We ran SevenNet-l3i5 (machine-learned potential) on In4Bi3Sb (P-43m) and found that its bulk modulus is 41 GPa.
When WGeSi (No. 38) (-1% [010] uniaxial strain) is calculated with LAK (remark: doubtful), the density of states within about 0.4 eV of the Fermi level is 0.120 states/eV per atom.
When InGaAlP3 (No. 44) is calculated with DFT (PBEsol), the longest distance from Ga to its first shell of neighbours is 2.383 Å.
When MgNiH2 (No. 123) ((001) in-plane biaxial strain of +2%) is calculated with DFT (PBEsol) (remark: doubtful), the strain normal to the (001) plane is -1.724 %.
When zinc-blende Sn0.5Ge0.5 is calculated with DFT (PBEsol) (remark: without LO-TO splitting), the highest zone-center phonon is 229 cm-1.
When InTe (indium monotelluride) (No. 160) ((0001) in-plane biaxial strain of +2.4%) is calculated with PBE+D3(BJ), the energy relative to the unstrained cell is 6.355 meV/atom and the mean in-plane stress, positive in tension is 1.302 GPa.
When NdAlGe (I41md) (+1.2% biaxial strain in the (001) plane) is calculated with DFT-LDA, the density of states within about 0.2 eV of the Fermi level is 4.163 states/eV per atom, the spin polarisation near the Fermi level is 92.40 %, the largest spin moment on one atom is 3.092 μB, the energy relative to the unstrained cell is 3.211 meV/atom and the mean in-plane stress, positive in tension is 1.447 GPa. In the lab, unstrained NdAlGe (tetragonal LaPtSi type, I41md) shows an ordered moment of 3.03 μB (for Nd, 1.5 K, single crystal neutron diffraction).
When GaBAl2N4 (No. 156) is calculated with DFT (PBEsol), the electron effective mass is 0.38 m_e.
We ran PET-MAD-S 1.6 (machine-learned potential) on Zr2CN (No. 58) and found that its energy relative to the Pm order is -0.878 meV/atom.
We ran DFT (PBEsol) on NiGa4 (No. 139) (remark: without LO-TO splitting) and found that its highest zone-center phonon is 246 cm-1.
When CoPdAuIn (F-43m) (at 4 GPa) is calculated with DFT (PBE), the magnetic moment is 0.39 μB/atom.
When HfTa3C4 (No. 12) is calculated with PET-OMat-S (machine-learned potential), the formation energy is -0.76 eV/atom.
When LiPt2Sn (P63/mmc) (+1.5% biaxial strain in the (0001) plane) is calculated with DFT (r2SCAN), the computed band gap is 0.00 eV.
When Ag2TaNbO6 (No. 146) (+4.5% equibiaxial strain in (0001), other strain components zero) is calculated with optB86b-vdW, the computed band gap is 2.04 eV.
When L12 ScPd3 (Pm-3m) is calculated with DFT (PBEsol), the lattice constant a is 3.944 Å, the density is 9.858 g/cm³ and the mean distance to the nearest neighbour is 2.789 Å. As measured, it has a = 3.982 Å (diffraction).
When InGaAl2P4 (No. 25) is calculated with DFT-LDA, the computed smallest direct gap is 1.520 eV.
We ran DFT-LDA on face-centered cubic platinum and found that its density of states within about 0.2 eV of the Fermi level is 1.761 states/eV per atom, its mean Fermi velocity is 4.400 10⁵ m/s, its shear modulus (Hill average) is 70.13 GPa, its Young's modulus (Hill average) is 195.6 GPa, its elastic constant C11 is 364.3 GPa and its elastic constant C12 is 281.9 GPa. In experiments on Pt (Fm-3m), the shear modulus is 61 GPa (fcc), the Young's modulus is 170 GPa (fcc, 293 K), the C11 is 347 GPa (cubic, single crystal, 298 K) and the C12 is 250.7 GPa (single crystal, 300 K).
When IrSi (iridium monosilicide) (No. 221) is calculated with DFT (PBE), the density is 13.47 g/cm³, the mean distance to the nearest neighbour is 2.603 Å, the lattice constant a is 3.006 Å and the mean distance from the Ir site to its 8 nearest neighbours is 2.603 Å. As measured, IrSi (MnP type, Pnma) has a density of 13.067 g/cm³ (X-ray density).
We ran HSE03 on Sc4AlGaN6 (No. 5) (at the lattice parameters of Sc4AlInN6) and found that its computed smallest direct gap is 2.528 eV.
We ran DFT (PBE) on AuGaOS (No. 156) (at the lattice parameters of AgGaOS) and found that its density of states within about 0.2 eV of the Fermi level is 0.527 states/eV per atom.
When L10 iron platinum ((001) in-plane biaxial strain of +1.5%) is calculated with DFT (PBEsol), the magnetic moment is 1.64 μB/atom. Experiment gives unstrained FePt (P4/mmm) a net moment of 1.7 μB/atom.
When NaBiS2 (sodium bismuth sulfide) (No. 141) ((001) in-plane biaxial strain of -2%) is calculated with LAK, the computed smallest direct gap is 1.383 eV. As measured, NaBiS2 (alloy, Fm-3m) has a band gap of 1.4 eV (nanostructure, optical absorption).
When ordered Mg0.25Zn0.75O (No. 8) (+4.5% equibiaxial strain in (001), other strain components zero) is calculated with DFT (PBE), the electron effective mass is 0.18 m_e.
When TaWMoP3 (No. 156) is calculated with DFT (r2SCAN), the volume is 14.9 Å³/atom.
We ran DFT (PBE) on ordered Mg0.5Zn0.5O (No. 160) and found that its lowest optical phonon at the zone centre (negative if imaginary) is 120.5 cm⁻¹ and its mean electronic relative permittivity is 3.829.
When tetragonal perovskite sodium tantalate is calculated with CHGNet 0.3.0 (machine-learned potential), the volume is 12.3 Å³/atom. In experiments on NaTaO3 (Pnma), the volume is 12.54 Å³/atom (diffraction).
We ran MACE-MPA-0 (machine-learned potential) on ordered InAs0.6Sb0.4 (No. 119) (remark: without LO-TO splitting) and found that its highest zone-center phonon is 203 cm-1.
We ran DFT (PBEsol) on YGaAl4N6 (No. 8) and found that its density is 4.148 g/cm³, its mean distance to the nearest neighbour is 1.919 Å, its lattice constant a is 11.77 Å, its lattice constant b is 3.225 Å, its lattice constant c is 7.607 Å and its β of the conventional cell is 103.5 °.
We ran DFT (PBEsol) on BaCu2S2 (No. 139) (-2% [100] uniaxial strain) and found that its energy relative to the unstrained cell is 2.986 meV/atom and its uniaxial stress, positive in tension is -2.527 GPa.
When HfSnS3Se (No. 156) is calculated with rev-vdW-DF2, the density is 5.638 g/cm³, the mean distance to the nearest neighbour is 2.590 Å, the lattice constant a is 3.680 Å, the lattice constant c is 11.86 Å and the mean distance from the Sn site to its 6 nearest neighbours is 2.593 Å.
When ordered InP0.5As0.5 (No. 115) ((110) in-plane biaxial strain of -0.8%) is calculated with DFT-LDA, the volume is 25.9 Å³/atom.
We ran DFT (PBEsol) on Ti2MoMn (No. 10) and found that its formation energy is -0.07 eV/atom.